{"compound": "La2ZnTiO6", "space_group": "P21/c", "system": "Se substituting for O (site 3 of 3), 1 in 24", "method": "HSE06 hybrid DFT", "theoretical largest Eg near the Fermi energy [eV]": 4.100, "theoretical energy separation between the highest filled and lowest empty states [eV]": 4.100, "expt.": "undoped La2ZnTiO6 (P21/c): band gap = 3.9 eV (powder, diffuse reflectance)"}
{"compound": "(10-10)-oriented Sc2InN surface", "space_group": "P6_3/mmc", "system": "5.6 Å thick layer", "method": "r2SCAN meta-GGA", "DOS within ~0.2 eV of EF [states/eV per atom]": 0.749}
{"compound": "Mg5In", "space_group": "R32", "method": "DFT (PBEsol)", "DOS within ~0.2 eV of EF [states/eV per atom]": 0.432}
{"compound": "(001)-oriented Cs2PdH2 surface", "space_group": "Pnnm", "system": "13.6 Å thick layer", "method": "optB88-vdW", "theoretical VBM–CBM gap [eV]": 1.45}
{"compound": "Sc5Si3", "space_group": "P6_3/mcm", "system": "Cd incorporated on the Sc sublattice (15-fold site), 1 in every 20 substituted", "method": "r2SCAN meta-GGA", "lattice constant a [Å]": 7.870, "unit-cell parameter c [Å]": 5.856, "mean dopant-site bond length (CN = 15) [Å]": 3.275, "relative change in mean atomic volume [%]": -0.094}
{"compound": "La2IrGe", "system": "(100)-cut slab, with a thickness of about 11 Å, orientation given in the ordered crystal's own axes", "method": "r2SCAN meta-GGA", "DOS within ~0.2 eV of EF [states/eV per atom]": 0.781}
{"compound": "Ta4CN3", "space_group": "P-6m2", "method": "DFT (PBEsol)", "DOS within ~0.4 eV of EF [states/eV per atom]": 0.351}
{"compound": "enargite Cu3AsS4", "system": "Ir incorporated on the As sublattice, 1 in every 4 substituted", "method": "DFT (PBEsol)", "DOS within ~0.4 eV of EF [states/eV per atom]": 0.276}
{"compound": "Sc2BiO", "space_group": "P4/nmm", "method": "DFT (PBEsol)", "bulk elastic modulus [GPa]": 96}
{"compound": "TaSSe", "system": "As incorporated on the S sublattice in a sheet, 1 in every 12 substituted", "method": "r2SCAN meta-GGA", "lattice constant a [Å]": 3.414, "separation of the outermost nuclei along the surface normal [Å]": 3.519, "mean dopant-site bond length (CN = 3) [Å]": 2.566, "per-atom area change ΔA/A0 [%]": 0.493}
{"compound": "ZrPtSi", "space_group": "P6_3mc", "system": "Ni incorporated on the Pt sublattice, 1 in every 12 substituted", "method": "PET-OMat-S (machine-learned potential)", "substitution energy [eV]": 0.64}
{"compound": "(110)-oriented XA-type Fe2CoSi surface", "system": "3.9 Å thick layer", "method": "MACE-MPA-0 (machine-learned potential)", "surface energy [J m-2]": 2.11}
{"compound": "MgLa2NbO6", "space_group": "R-3", "method": "r2SCAN meta-GGA", "DOS within ~0.4 eV of EF [states/eV per atom]": 0.371}
{"compound": "Ba2LaAcO4I2", "space_group": "Amm2", "method": "HSE06 hybrid DFT", "remark": "doubtful: it includes the strain energy of another functional's geometry", "excess enthalpy over a mechanical mixture of I4mm BaAcO2I and I4mm BaLaO2I [meV atom⁻¹]": -1.105}
{"compound": "Ag4Al3", "space_group": "R3", "method": "PET-MAD-S 1.6 (machine-learned potential)", "G_VRH [GPa]": 22.49, "isotropic Young's modulus in the Voigt–Reuss–Hill (VRH) scheme [GPa]": 62.25, "stiffness matrix element C11 [GPa]": 116.4, "stiffness matrix element C12 [GPa]": 71.25, "stiffness matrix element C13 [GPa]": 76.74, "stiffness matrix element C33 [GPa]": 122.7}
{"compound": "(010)-oriented Mg2Zn3SSe4 surface", "space_group": "Imm2", "system": "8.1 Å thick layer", "method": "DFT (PBEsol)", "surface energy [J m-2]": 0.46}
{"compound": "fergusonite YNbO4", "space_group": "C2/c", "method": "vdW-DF-cx", "formation energy [eV/atom]": -3.43}
{"compound": "(100)-oriented In2GaP2Sb surface", "space_group": "I-4m2", "system": "6.3 Å thick layer", "method": "DFT (PBEsol)", "remark": "doubtful", "electron work function [eV]": 4.70}
{"compound": "(100)-oriented Mg2PtPd3 surface", "space_group": "Cmmm", "system": "8.0 Å thick layer", "method": "optB88-vdW", "DOS within ~0.2 eV of EF [states/eV per atom]": 0.584}
{"compound": "LaCuO3", "space_group": "R-3c", "system": "Sn incorporated on the Cu sublattice, 1 in every 8 substituted", "method": "r2SCAN+SOC", "DOS within ~0.4 eV of EF [states/eV per atom]": 0.266}
{"compound": "(100)-oriented AgBiSTe surface", "space_group": "P4/nmm", "system": "4.7 Å thick layer", "method": "HSE06 hybrid DFT", "theoretical minimum direct band gap [eV]": 1.076}
{"compound": "Ba6Zn2HgIn3", "space_group": "Immm", "method": "DFT (PBEsol)", "DOS within ~0.4 eV of EF [states/eV per atom]": 0.721, "G_VRH [GPa]": 16.33, "isotropic Young's modulus in the Voigt–Reuss–Hill (VRH) scheme [GPa]": 40.53, "highest Γ-point phonon frequency of the simulation cell [cm⁻¹]": 97.20, "excess enthalpy over a mechanical mixture of Fm-3m Ba2ZnIn and Fm-3m Ba2HgIn [meV atom⁻¹]": 0.083, "VRH Poisson's ratio": 0.241}
{"compound": "Zr2Sn", "space_group": "Pnma", "system": "neutral Zr interstitial, 24-atom supercell", "method": "r2SCAN meta-GGA", "DOS within ~0.4 eV of EF [states/eV per atom]": 0.753}
{"compound": "ZrSn2Se6", "system": "neutral Se-on-Sn antisite in a sheet, 36-atom cell, from the pure elements", "method": "HSE06 hybrid DFT", "defect formation enthalpy ΔHf [eV]": 1.84}
{"compound": "(11-20)-oriented CdS surface", "space_group": "R3m", "system": "10.3 Å thick layer", "method": "HSEsol", "theoretical minimum direct band gap [eV]": 2.521, "expt.": "bulk CdS (P63mc): band gap = 2.4 eV (295 K)"}
{"compound": "Hf2TiPd4As4", "space_group": "Pm", "system": "Si incorporated on the As sublattice (next to 2 Hf, 4 Pd and 1 Ti), 1 in every 16 substituted", "method": "PET-OMAD-S+D3(BJ) (machine-learned potential)", "substitution energy [eV]": 0.25}
{"compound": "RbCaVCl6", "space_group": "P312", "method": "HSE06 hybrid DFT", "highest spin moment of any atom [Bohr magnetons]": 1.888}
{"compound": "ScCoNiGe2", "space_group": "I-4m2", "system": "(100) surface, 3.8 Å film", "method": "HSE06 hybrid DFT", "theoretical VBM–CBM gap [eV]": 0.00}
{"compound": "Ti3Ru4Al", "space_group": "Fmmm", "method": "r2SCAN meta-GGA", "theoretical VBM–CBM gap [eV]": 0.00}
{"compound": "(11-20)-oriented CaHgO2 surface", "space_group": "P6_3/mmc", "system": "8.9 Å thick layer", "method": "HISS", "theoretical minimum direct band gap [eV]": 4.366}
{"compound": "ZnGeO3", "space_group": "Pnma", "system": "(001) surface, 10.0 Å film", "method": "r2SCAN+rVV10", "theoretical minimum direct band gap [eV]": 2.163}
{"compound": "FeAl3Si2", "space_group": "Pbcn", "system": "Zn incorporated on the Al sublattice (10-fold site), 1 in every 12 substituted", "method": "HSE06 hybrid DFT", "remark": "doubtful: it includes the strain energy of another functional's geometry", "substitution energy [eV]": 0.47}